DFT results

Crystal  Space group  Case  Theory  Remark  Result  measured
tetragonal Ge1 Ru1 Si1  No. 129  -  DFT-r2SCAN  -  electronic density of states near the Fermi level (within about 0.2 eV) 0.269 states/eV per atom  -
Ag5Al  Pmmn  Si substituting for Al, 1 in 4  DFT-PBEsol  -  electronic density of states near the Fermi level (within about 0.4 eV) 0.291 states/eV per atom  -
rhombohedral O3 Pb1 Sn1  No. 167  Sn-site Al (Al$_\text{Sn}$), 1 of 6 replaced  DFT-PBEsol  -  calculated maximum gap around the Fermi energy 1.911 eV; calculated E$_{LUMO}$ − E$_{HOMO}$ 0.000 eV  undoped O3 Pb1 Sn1 (Fd-3m): band gap = 2.8 eV (powder, UV-vis diffuse reflectance)
orthorhombic Al5 Ge1  No. 65  -  DFT-PBEsol  -  electronic density of states near the Fermi level (within about 0.4 eV) 0.409 states/eV per atom  -
tetragonal Ni1 P1 Pd1  No. 129  (100) surface, t$_{film}$ = 14.3 Å  DFT-r2SCAN  -  WF 5.15 eV  -
AgCu5Zn4  P4/mmm  (101) surface, 11.4 Å film  DFT-PBEsol  -  WF 4.30 eV  -
orthorhombic Hf3 In1 Ti1  No. 63  Hf-site Ta (Ta$_\text{Hf}$) (site 2 of 3), with 16.7% tantalum  DFT (LDA)  -  electronic density of states near the Fermi level (within about 0.4 eV) 1.023 states/eV per atom  -
rhombohedral Cr9 W4  No. 166  -  DFT-PBEsol  -  electronic density of states near the Fermi level (within about 0.4 eV) 1.115 states/eV per atom  -
tetragonal Ir4 Mn1  No. 87  (001) surface, t$_{film}$ = 3.8 Å  DFT-r2SCAN  not the ground state  WF 5.12 eV  -
monoclinic Cr1 F6 In1 Sc1  No. 5  (100) surface, t$_{film}$ = 8.7 Å  DFT-PBEsol  -  magnetic moment per atom 0.44 μB/atom  -
tetragonal Al3 Ni2 Ru3 Ti2  No. 99  Ni-site Pt (Pt$_\text{Ni}$) (next to 4 Al, 4 Ni, 2 Ru and 4 Ti), 1 of 8 replaced  vdW-DF3-opt1  -  electronic density of states near the Fermi level (within about 0.4 eV) 0.404 states/eV per atom  -
tetragonal Bi1 In2 Sb1  No. 122  neutral In vacancy (V$_\text{In}$), 32-atom simulation cell, with respect to the elemental phases  TPSS  doubtful: it includes the strain energy of another functional's geometry  ΔE$_f$ 1.31 eV  -